Calculated properties

Th$_{4}$Ir$_{5}$Pd$_{3}$ (Pmmm) by DFT (r2SCAN) => atomic volume 20.2 Å³/atom
Ti$_{3}$N$_{3}$IBr$_{2}$ (Pmmn) by r2SCAN+rVV10 => net magnetic moment μ 0.00 μB/atom
CdAl$_{2}$SeS$_{3}$ (R$\bar{3}$m) by DFT (r2SCAN) => ΔH$_{f}$ -1.07 eV per atom
BaB2O3F2 (P321) by DFT (r2SCAN) => ΔH$_{f}$ -3.15 eV per atom
MgHg$_{2}$ (I4/mmm), compare: mixture by DFT (LDA) => V$_{LDA}$ 20.23 Å³/atom, LDA-calculated formation enthalpy ΔH$_{f}$ at 0 K -0.247 eV per atom [experimental value: volume = 21.60 Å³/atom (diffraction), formation enthalpy = -60.5 kJ/mol (298 K, Knudsen effusion mass spectrometry)]
Mn(NH$_{2}$)$_{2}$ (Ibam) by DFT (r2SCAN) => atomic volume 9.7 Å³/atom [experimental value: Mn(NH2)2 (I41/acd): volume = 9.42 Å³/atom (diffraction)]
BaBiF$_{6}$ (P1) by r2SCAN+rVV10 => computed bandgap energy 1.79 eV
ilmenite-type NiMnO$_{3}$ by r2SCAN+U+rVV10 => atomic volume 9.4 Å³/atom